First-principles data

Ti<sub>2</sub>ZrHfO<sub>8</sub> (space group Pmm2)
functional: GW (G₀W₀@PBEsol)
calculated E<sub>gap</sub>: 3.81 eV

Hf<sub>3</sub>ZrO<sub>8</sub> (space group Cmmm)
functional: HSE03
calculated E<sub>gap</sub>: 5.30 eV

MoW<sub>3</sub>S<sub>8</sub> (space group P-6m2), under 1.5 GPa pressure
functional: DFT-r2SCAN
calculated E<sub>g</sub>^dir: 1.704 eV
experimental value: Mo0.25W0.75S2 (alloy, P63/mmc): band gap 2.27 eV (1 layer, 300 K, scanning tunnelling spectroscopy)

alpha-Ga<sub>2</sub>O<sub>3</sub>, +1% axial strain in the [0001] direction
functional: GFN1-xTB (tight binding)
strain-induced change in total energy: 0.575 meV/atom
uniaxial tensile stress (negative in compression): 1.782 GPa

alpha-GeTe (space group R3m)
functional: DFT-PBEsol
atomic volume: 26.2 Å3/atom
experimental value: GeTe (Fm-3m): volume 26.81 Å³/atom (diffraction)

In<sub>6</sub>AsSb<sub>5</sub> (space group P3m1), (0001)-plane biaxial strain: +2%
functional: PET-OMat-S (machine-learned potential)
strain-induced change in total energy: 7.051 meV/atom
direction-averaged in-plane stress σ<sub>ip</sub> (positive for tension): 1.504 GPa

Zr<sub>2</sub>FeKO<sub>6</sub> (space group Amm2)
functional: DFT-PBEsol
remark: not the ground state
hole conductivity effective mass (directional harmonic mean): 2.066 m_e
maximum spin magnetic moment on a single atom: 3.503 Bohr magnetons

GaP (space group R-3m), (11-20)-plane biaxial strain: +1%
functional: PBE+D4
atomic volume: 20.5 Å3/atom
experimental value: unstrained GaP (F-43m): volume 20.24 Å³/atom (diffraction)

In2PAs (space group P-4m2)
functional: TPSS
atomic volume: 27.7 Å3/atom

SrH<sub>2</sub> (space group P4<sub>2</sub>/mnm)
functional: HSEsol
calculated E<sub>gap</sub>: 3.22 eV

rhombohedral LaFeO3 (space group R-3c), spins ferromagnetic
functional: DFT (LDA)
density of states within about 0.2 eV of the Fermi energy: 0.624 states/eV per atom
spin polarization P close to the Fermi level: -67.10 %
maximum spin magnetic moment on a single atom: 2.624 Bohr magnetons
experimental value: LaFeO3 (orthorhombic perovskite, Pnma): ordered moment 4.6 μB (for Fe)

Pt2Ni6GeSi7 (space group Pm), -3% biaxial strain in the (001) plane
functional: SevenNet-0 (machine-learned potential)
atomic volume: 13.0 Å3/atom

Ti2MoPtSi4 (space group Pm)
functional: DFT-PBEsol
density of states within about 0.2 eV of the Fermi energy: 0.694 states/eV per atom

CaMg2Sb2 (space group P-3m1), +0.5% uniaxial strain along [11-20]
functional: DFT-PBE
static dielectric constant: 17.6

hexagonal diamond Si
functional: GFN1-xTB (tight binding)
atomic volume: 22.0 Å3/atom
experimental value: Si (Fd-3m): volume 20.02 Å³/atom (300 K, diffraction)

La2BiAl3O9 (space group Cmmm)
functional: DFT-PBEsol
remark: doubtful: it includes the strain energy of another functional's geometry
formation enthalpy: -2.94 eV/atom

Nb<sub>2</sub>TaC<sub>3</sub> (space group Immm)
functional: DFT-PBE
atomic volume: 11.2 Å3/atom

ReMo<sub>3</sub>S<sub>8</sub> (space group Pmm2)
functional: DFT (LDA)
density of states within about 0.4 eV of the Fermi energy: 0.277 states/eV per atom

Ti<sub>2</sub>N<sub>2</sub>Se (space group Cmc2<sub>1</sub>)
functional: DFT-PBEsol
calculated E<sub>gap</sub>: 0.83 eV

MoCrN<sub>2</sub> (space group P-3m1), ε = +2.25% along [1-100], all other strain components zero
functional: BLYP
density of states within about 0.2 eV of the Fermi energy: 0.765 states/eV per atom
Fermi velocity averaged over the Fermi surface: 3.858 10⁵ m/s
strain-induced change in total energy: 7.881 meV/atom
uniaxial tensile stress (negative in compression): 10.71 GPa

Zn<sub>5</sub>FeTe<sub>6</sub> (space group P3m1)
functional: PET-OMat-S (machine-learned potential)
formation enthalpy: -0.34 eV/atom

Ni<sub>2</sub>IrFe (space group Fm-3m)
functional: DFT-PBE
remark: doubtful: a missing or small moment may come from starting with too little spin, or none
ρ: 12.88 g/cm3
average nearest-neighbour interatomic distance: 2.483 Å
unit-cell edge length a: 5.734 Å
average distance from the Ir site to its 8 nearest neighbors: 2.483 Å

NiCo<sub>2</sub>Mn<sub>3</sub> (space group P4/mmm), (001)-plane biaxial strain: +0.8%
functional: PET-OMat-S (machine-learned potential)
atomic volume: 12.0 Å3/atom

Ti<sub>4</sub>LaSr<sub>2</sub>LiO<sub>12</sub> (space group I4/mmm)
functional: DFT (LDA)
formation enthalpy: -3.50 eV/atom